Simulation summary

According to r²SCAN+rVV10, a Hg$_{Zn}$ center in monoclinic ZnCdMgSe$_{3}$ (space group Cm, no. 8) (1 in 6) has a calculated widest gap in the density of states around E$_{F}$ of 1.734 eV and a calculated ε(lowest unoccupied) − ε(highest occupied) of 1.734 eV.
According to TPSSh, In2AlGa13Sb16 (space group Amm2) has a calculated widest gap in the density of states around E$_{F}$ of 0.566 eV and a calculated ε(lowest unoccupied) − ε(highest occupied) of 0.566 eV.
At the GW (G0W0 from r²SCAN) level, a Hg$_{Zn}$ center (site 1 of 2) in orthorhombic ordered Mg$_{0.4}$Cd$_{0.2}$Zn$_{0.4}$O (space group Imm2, no. 44) (1 in 10) shows a calculated widest gap in the density of states around E$_{F}$ of 1.922 eV and a calculated ε(lowest unoccupied) − ε(highest occupied) of 1.922 eV.
According to B1WC, a Cd$_{Mg}$ center (site 1 of 2) in clinopyroxene MgGeO$_{3}$ (space group C2/c, no. 15) (1 in 8) has a calculated widest gap in the density of states around E$_{F}$ of 4.087 eV and a calculated ε(lowest unoccupied) − ε(highest occupied) of 4.087 eV. Experimentally, undoped MgGeO3 (Pbca) has an optical gap of 5.68 eV (polycrystal, 295 K, diffuse reflectance).
At the HSE06 level, a Nb$_{V}$ center in monoclinic CdV$_{2}$Cl$_{6}$ (space group C2/m, no. 12) (1 in 6) (remark: not the ground state; doubtful: the cells may be in different spin or electronic states, so their differences needn't come from the stated change) shows a calculated widest gap in the density of states around E$_{F}$ of 2.474 eV, a calculated ε(lowest unoccupied) − ε(highest occupied) of 2.474 eV and a net spin magnetisation per cell of 12 μ_B.
According to B3PW91, a neutral As vacancy (next to 4 Ga) in InGa3P2As2 (space group P3m1) (32-atom cell) has a calculated widest gap in the density of states around E$_{F}$ of 0.388 eV and a calculated ε(lowest unoccupied) − ε(highest occupied) of 0.000 eV.
According to DD-RSH-CAM, orthorhombic AlAgSSe (space group I2$_{1}$2$_{1}$2$_{1}$, no. 24) has a calculated widest gap in the density of states around E$_{F}$ of 3.208 eV and a calculated ε(lowest unoccupied) − ε(highest occupied) of 3.208 eV.
At the r2SCAN level, rhombohedral RhCdF$_{6}$ (space group R-3, no. 148) shows a calculated widest gap in the density of states around E$_{F}$ of 1.830 eV and a calculated ε(lowest unoccupied) − ε(highest occupied) of 0.376 eV.
According to HSE06, Co substituting for Ti in half-Heusler TiPtGe (space group F-43m) (1 in 8) has a calculated widest gap in the density of states around E$_{F}$ of 0.917 eV, a calculated ε(lowest unoccupied) − ε(highest occupied) of 0.000 eV, a net spin magnetisation per cell of 1.001 μ_B and a largest on-site spin moment of 2.390 μ_B.
According to LC-ωPBE, 413 MAX phase AlTi$_{4}$N$_{3}$ (remark: doubtful) has a calculated widest gap in the density of states around E$_{F}$ of 2.127 eV and a calculated ε(lowest unoccupied) − ε(highest occupied) of 2.127 eV. As measured, it has a band gap of 0 eV (a metal, no gap).
According to DD-r²SCANH, Sr substituting for Ta in wolframite-type GaTaO4 (space group P2/c) (1 in 4) has a calculated widest gap in the density of states around E$_{F}$ of 2.963 eV, a calculated ε(lowest unoccupied) − ε(highest occupied) of 2.168 eV, a net spin magnetisation per cell of 3 μ_B and a largest on-site spin moment of 0.688 μ_B. In experiments on undoped GaTaO4 (P2/c), the band gap is 4.61 eV (powder, diffuse reflectance).
At the HSE06 level, Al substituting for C in CsCOF3 (space group P21/c) (12.5% Al) shows a calculated widest gap in the density of states around E$_{F}$ of 4.289 eV, a calculated ε(lowest unoccupied) − ε(highest occupied) of 3.227 eV, a net spin magnetisation per cell of 1 μ_B and a largest on-site spin moment of 0.785 μ_B.
According to HSE06, a Zr$_{Sc}$ center (site 2 of 3) in orthorhombic AlIn$_{2}$Sc$_{3}$N$_{6}$ (space group Pmm2, no. 25) (1 in 12) has a calculated widest gap in the density of states around E$_{F}$ of 2.296 eV and a calculated ε(lowest unoccupied) − ε(highest occupied) of 0.000 eV.
According to HSEsol, trigonal Al$_{5}$GaP$_{4}$As$_{2}$ (space group P3m1, no. 156) has a calculated widest gap in the density of states around E$_{F}$ of 1.748 eV and a calculated ε(lowest unoccupied) − ε(highest occupied) of 1.748 eV.
According to HSE06, a neutral Cl interstitial in RbBeCl3 (space group C2/m) (30-atom cell) has a calculated widest gap in the density of states around E$_{F}$ of 4.400 eV, a calculated ε(lowest unoccupied) − ε(highest occupied) of 2.189 eV, a net spin magnetisation per cell of 1 μ_B and a largest on-site spin moment of 0.378 μ_B.
According to HSE06, rhombohedral Zn$_{5}$HgTe$_{6}$ (space group R3, no. 146) has a calculated widest gap in the density of states around E$_{F}$ of 1.756 eV and a calculated ε(lowest unoccupied) − ε(highest occupied) of 1.756 eV.
According to PBEsol, an arsenic atom occupying a selenium lattice site (As_Se) in Ga2SSeTe (space group Cc, no. 9) (1 in every 6 substituted) has a calculated widest gap in the density of states around E$_{F}$ of 1.398 eV and a calculated ε(lowest unoccupied) − ε(highest occupied) of 0.000 eV.
According to MS-B86bl, a Cl$_{S}$ center in rhombohedral ordered Cs$_{2}$S$_{0.5}$Se$_{0.5}$ (space group R-3m, no. 166) (1 in 4) (remark: doubtful: the moment doesn't fit the electron count, so bands are partly filled on this k-mesh) has a calculated widest gap in the density of states around E$_{F}$ of 1.944 eV and a calculated ε(lowest unoccupied) − ε(highest occupied) of 0.000 eV.
At the HSE06+D3(BJ) level, As substituting for Se (site 5 of 5) in Hf4ZrS5Se5 (space group Cm) (1 in 10) shows a calculated widest gap in the density of states around E$_{F}$ of 0.725 eV and a calculated ε(lowest unoccupied) − ε(highest occupied) of 0.000 eV.
At the TASK level, a Si$_{C}$ center in monoclinic LiCO$_{2}$ (space group P2$_{1}$/c, no. 14) (25% Si) shows a calculated widest gap in the density of states around E$_{F}$ of 3.811 eV and a calculated ε(lowest unoccupied) − ε(highest occupied) of 3.811 eV.
According to AM05, a neutral Se$_{S}$ center (site 1 of 2) in orthorhombic ordered Cd$_{0.5}$Zn$_{0.5}$S$_{0.75}$Se$_{0.25}$ (space group Amm2, no. 38) (32-atom cell) has a calculated widest gap in the density of states around E$_{F}$ of 1.038 eV and a calculated ε(lowest unoccupied) − ε(highest occupied) of 1.038 eV.
At the optB88-vdW level, In substituting for Sn (site 2 of 2) in Zr2Sn3S10 (space group P-3m1) (1 in 9) (remark: doubtful: the moment doesn't fit the electron count, so bands are partly filled on this k-mesh) shows a calculated widest gap in the density of states around E$_{F}$ of 0.718 eV and a calculated ε(lowest unoccupied) − ε(highest occupied) of 0.000 eV.
At the LDA level, a P$_{Se}$ center in monoclinic GeSe$_{2}$ (space group C2/m, no. 12) (1 in 24) shows a calculated widest gap in the density of states around E$_{F}$ of 0.345 eV and a calculated ε(lowest unoccupied) − ε(highest occupied) of 0.345 eV. In the lab, undoped GeSe2 (amorphous) shows an optical gap of 2.18 eV (298 K, Tauc gap).
According to TASK, Te substituting for P in RuPSe (space group P21/c) (8.33% Te) has a calculated widest gap in the density of states around E$_{F}$ of 0.228 eV and a calculated ε(lowest unoccupied) − ε(highest occupied) of 0.000 eV.
According to r²SCAN+rVV10, a Cu$_{Zn}$ center (site 2 of 2) in tetragonal ordered ZnSn$_{0.5}$Ge$_{0.5}$P$_{2}$ (space group I-4, no. 82) (10% Cu) has a calculated widest gap in the density of states around E$_{F}$ of 1.221 eV and a calculated ε(lowest unoccupied) − ε(highest occupied) of 0.000 eV.
At the HSE06 level, a Zr$_{Hf}$ center in a sheet of ordered Hf$_{0.5}$Ti$_{0.5}$SSe (1 in 6) shows a calculated widest gap in the density of states around E$_{F}$ of 0.881 eV and a calculated ε(lowest unoccupied) − ε(highest occupied) of 0.881 eV.
According to RS-DDH, a Sb$_{S}$ center (next to 3 Cd and 1 Hg) in trigonal HgCd$_{5}$S$_{2}$Se$_{4}$ (space group P3, no. 143) (16.7% Sb) (remark: doubtful: the k-mesh, or the interpolation on it, may be too coarse) has a calculated widest gap in the density of states around E$_{F}$ of 0.523 eV and a calculated ε(lowest unoccupied) − ε(highest occupied) of 0.523 eV.
According to HSE06, a neutral S$_{i}$ center in tetragonal Zn$_{2}$MgS$_{3}$ (space group I-4m2, no. 119) (30-atom cell) has a calculated widest gap in the density of states around E$_{F}$ of 3.610 eV and a calculated ε(lowest unoccupied) − ε(highest occupied) of 3.610 eV.
At the AM05 level, β-Sr$_{2}$SiO$_{4}$ shows a calculated widest gap in the density of states around E$_{F}$ of 4.641 eV and a calculated ε(lowest unoccupied) − ε(highest occupied) of 4.641 eV.
At the BEEF-vdW level, a Te$_{Br}$ center in monoclinic H$_{6}$AlO$_{4}$Br (space group C2/c, no. 15) (1 in 4) shows a calculated widest gap in the density of states around E$_{F}$ of 3.014 eV and a calculated ε(lowest unoccupied) − ε(highest occupied) of 0.441 eV.
According to SCAN+rVV10, Pt substituting for Si in cubic CaSiO3 perovskite (space group Pm-3m) (1 in 8) has a calculated widest gap in the density of states around E$_{F}$ of 2.930 eV and a calculated ε(lowest unoccupied) − ε(highest occupied) of 2.930 eV.
At the HSE06 level, pyrochlore Hf$_{2}$Gd$_{2}$O$_{7}$ shows a calculated widest gap in the density of states around E$_{F}$ of 4.860 eV, a calculated ε(lowest unoccupied) − ε(highest occupied) of 4.860 eV and a largest on-site spin moment of 6.929 μ_B.